[r²SCAN] Mo15ErC8 in P1, triclinic: shear modulus = 143 GPa, Young's modulus = 368 GPa
[RPBE] GaTaSi(131) slab in Cmcm, orthorhombic: adsorption energy of H by RPBE = -0.14 eV
[r²SCAN] SnTi4C3(10-11) slab in P6_3/mmc, hexagonal: surface energy = 2.06 J/m2
[r²SCAN] HfSrN2(001) slab in P4/nmm, tetragonal (remark: on (001), C next to Sr, H to N and Sr): barrier to splitting gaseous CH4 in r2SCAN = 0.44 eV, barrier to splitting adsorbed CH4 in r2SCAN = 0.58 eV, transition-state energy for splitting CH4 in r2SCAN = 0.44 eV
[r²SCAN] Bi4Ni3U3 in I-43d, cubic: largest atomic moment = 2.19 μB, magnetisation = 0.00 T
[r²SCAN] Hf6C5H in C2/m, monoclinic, spin polarization neglected: energy of formation = -1.01 eV/atom
[r2SCAN+rVV10] NbTiGe4 in F222, orthorhombic: energy of formation = -0.39 eV/atom
[r2SCAN+rVV10] SnO in P4/ncc, tetragonal: energy of formation = -1.35 eV/atom; vs expt.: SnO (tetragonal, P4/nmm): formation enthalpy -286 kJ/mol, or -1.48 eV/atom
[r2SCAN+rVV10] Bi2RuSbO14Se2 in P-31c, trigonal: bulk modulus = 32 GPa
[r²SCAN] AlHg in P4/nmm, tetragonal: net moment = 0.00 μB/atom
[r²SCAN] SnZr2(210) slab in Pnma, orthorhombic: work function = 4.09 eV
[r2SCAN+rVV10] MgCu2GeSe4 in I-42m, tetragonal: energy of formation = -0.57 eV/atom
[r²SCAN] Ir2NiCoMg2 in Ama2, orthorhombic: energy of formation = -0.27 eV/atom
[r²SCAN] AuGaO2 in P63/mmc: energy of the cheapest swap of two unlike atoms = 5.17 eV
[r2SCAN+rVV10] LuCdAsSe in P63mc, (21-30) surface: surface energy = 0.77 J/m2
[the study of adsorption in HSE06+D4 (starting from r2SCAN's structures)] MnAg2TeO6(0001) slab in P-31c, trigonal, slab: large: adsorption energy of CO by HSE06+D4 = -0.82 eV
[r2SCAN+rVV10] Ti3InS6 in C2/m, monoclinic: volume = 20.6 Å³/atom
[r²SCAN] CuY3Sb3 in P3m1, trigonal: net moment = 0.00 μB/atom
[DD-r2SCANH with spin-orbit coupling] scheelite-type VLuO4 in I4_1/a, tetragonal: excess of the least direct gap over the band gap by DD-r2SCANH = 0.00 eV
[DD-r2SCANH with spin-orbit coupling] MgLi2Br4 in Cmmm, orthorhombic: excess of the least direct gap over the band gap by DD-r2SCANH = 0.00 eV
[r²SCAN] MgS in P4, (001) surface: surface energy = 0.48 J/m2
[r²SCAN] BePd2Li2(001) slab in Immm, orthorhombic: work function = 2.59 eV
[r2SCAN+rVV10] HgAg2SiSe4 in Pmn2_1, orthorhombic: density = 6.24 g/cm³, energy above competing phases = 18 meV/atom, cohesive energy = 3.14 eV/atom
[r²SCAN] Hg2Zr3N2 in R-3m, rhombohedral: energy of formation = -1.16 eV/atom
[r²SCAN] Au3Zr6C4 in P6_3/mmc, hexagonal (remark: the magnetic order is undecided): net moment = 0.05 μB/atom
[r²SCAN] HfTiMo in P3m1 (remark: the magnetic order is undecided): largest atomic moment = 0.21 μB, magnetisation = 0.00 T, size of the spin polarisation at Fermi level = 0.00 %, lead of parallel spins over the best other order = -1 meV per magnetic atom
[r²SCAN] Si2O3Se(100) slab in Ima2, orthorhombic: surface energy = 1.28 J/m2
[r²SCAN] Cd2InGaGe2N6 in I-42d: binding energy of a hydrogen-like donor = 12.9 meV, orbital radius of a hydrogen-like donor = 47.5 Å, static permittivity that screens a point charge = 11.8
[r²SCAN] Hf6MgN3S6 in Cmc2_1, orthorhombic, spin polarization neglected: energy of formation = -1.78 eV/atom
[DD-RSH-CAM] SiC in Cmc2_1, orthorhombic: theoretical band gap = 3.84 eV; vs expt.: SiC (4H polytype, P63mc): band gap 3.26 eV
[r²SCAN] GaZr2Sb3(110) slab in P-4m2, tetragonal: surface energy = 1.06 J/m2
[r²SCAN] HfSc3Ca2O8 in Pmn2_1, orthorhombic, neutral Vac_O center: change of the net moment by a vacancy = 0.00 μB